Calculated properties

trigonal Mg$_{3}$SeTe$_{2}$ in P-3m1, no. 164
functional: MACE-MPA-0 (machine-learned potential)
remark: without LO-TO splitting
ω$_{max}$(Γ): 267 cm^-1

Be2MnScSi2 in P-3m1, at 4 GPa
functional: DFT (PBEsol)
mean density of states in a window of roughly ±0.2 eV centred on E$_{F}$: 0.422 states/eV per atom

orthorhombic InB$_{2}$Sb$_{3}$ in Imm2, no. 44
functional: PET-MAD-S 1.6 (machine-learned potential)
B$_{0}$: 74 GPa

tetragonal Zr$_{3}$GeO$_{8}$ in I-42m, no. 121
functional: HSE06@PBE
theoretical band gap: 6.09 eV

trigonal PtCdAl$_{2}$ in P-3m1, no. 164
functional: PET-OMAD-S (machine-learned potential)
remark: without LO-TO splitting
ω$_{max}$(Γ): 331 cm^-1

Al2PAs in P3m1
functional: DFT (r2SCAN)
lowest q = 0 optical phonon frequency ν$_{opt}$ (minus sign if imaginary): 54.17 cm^-1
average ε$_{∞}$: 7.760

trigonal Pb$_{4}$Bi$_{2}$O$_{9}$ in P-3m1, no. 164
functional: DFT (PBE)
average volume per atom: 16.9 Å3/atom

Ga5AlN6 in R3, -1.6% biaxial strain in the (0001) plane
functional: DFT (r2SCAN)
length of lattice vector a: 5.409 Å
c lattice constant: 15.60 Å
density: 5.791 g/cc
⟨d$_{NN}$⟩: 1.906 Å
shortest Al nearest-neighbour distance: 1.872 Å
longest Al bond length in the first coordination shell: 1.895 Å

monoclinic SnCdGe$_{2}$N$_{4}$ in Cm, no. 8
functional: WC
theoretical minimum direct energy gap: 0.641 eV

GeBi$_{2}$Te$_{4}$, two-dimensional crystal
functional: DFT-LDA
remark: doubtful
E$_{vac}$ − E$_{VBM}$: 5.47 eV

chalcopyrite magnesium silicon nitride in I-42d, no. 122
functional: PBE0
theoretical band gap: 5.49 eV
lab value: MgSiN2 (wurtzite-type superstructure, orthorhombic, Pna21): band gap = 5.6 eV (powder, X-ray absorption and emission spectroscopy)

tetragonal Sr$_{2}$TiNbO$_{6}$ in P4/mmm, no. 123
functional: DFT (r2SCAN)
length of lattice vector a: 3.982 Å
c lattice constant: 7.954 Å
density: 5.425 g/cc
⟨d$_{NN}$⟩: 2.135 Å
shortest Sr nearest-neighbour distance: 2.732 Å
longest Sr bond length in the first coordination shell: 2.898 Å

hexagonal Hf$_{5}$CuSn$_{3}$ in P6$_{3}$/mcm, no. 193, P = 8 GPa
functional: DFT (PBEsol)
mean density of states in a window of roughly ±0.4 eV centred on E$_{F}$: 0.663 states/eV per atom

VSnTiSe6 in P3m1
functional: DFT-LDA
net magnetic moment μ: 0.12 μB per atom

monoclinic Ni$_{4}$Cd$_{3}$Ge$_{3}$ in P2/m, no. 10
functional: DFT (PBEsol)
B$_{0}$: 136 GPa

hexagonal ReSTe in P6$_{3}$mc, no. 186
functional: vdW-DF
B$_{0}$: 22 GPa

hexagonal Co$_{6}$TiSiGe$_{5}$ in P6mm, no. 183, [0001] axis strained uniaxially by -1.5%
functional: DFT (PBEsol)
net magnetic moment μ: 0.00 μB per atom

cubic Ca$_{2}$TiSiO$_{6}$ in Fm-3m, no. 225, biaxial ε$_{∥}$ = +1.5%, (001) plane
functional: DFT (r2SCAN)
average volume per atom: 10.4 Å3/atom
lab value: unstrained Ca2TiSiO6 (Fm-3m): volume = 10.17 Å³/atom (diffraction)

SrAlSiH in P3m1
functional: optB88-vdW
theoretical minimum direct energy gap: 1.315 eV

monoclinic Be$_{2}$MgZn$_{2}$O$_{5}$ in Cm, no. 8
functional: DFT (PBEsol)
remark: doubtful
hole eff. mass (directional harmonic avg.): 1.732 m_e

rhombohedral WNb$_{2}$Mo$_{3}$Co$_{7}$ in R3m, no. 160, biaxial ε$_{∥}$ = -0.75%, (11-20) plane
functional: DFT (r2SCAN)
mean density of states in a window of roughly ±0.4 eV centred on E$_{F}$: 1.011 states/eV per atom
spin polarisation of the electronic states near the Fermi level: -23.19 %
highest spin moment of any atom: 1.909 μ_B

Sb$_{2}$Se$_{2}$Te, two-dimensional crystal
functional: DFT (PBE)
E$_{vac}$ − E$_{VBM}$: 5.53 eV

trigonal In$_{2}$CS in P3m1, no. 156
functional: WC
theoretical band gap: 0.00 eV

orthorhombic ordered W$_{0.75}$Mo$_{0.25}$Se$_{2}$ in Imm2, no. 44, biaxial ε$_{∥}$ = +0.5%, (001) plane
functional: r2SCAN+rVV10
remark: doubtful
CBM effective mass: 0.49 m_e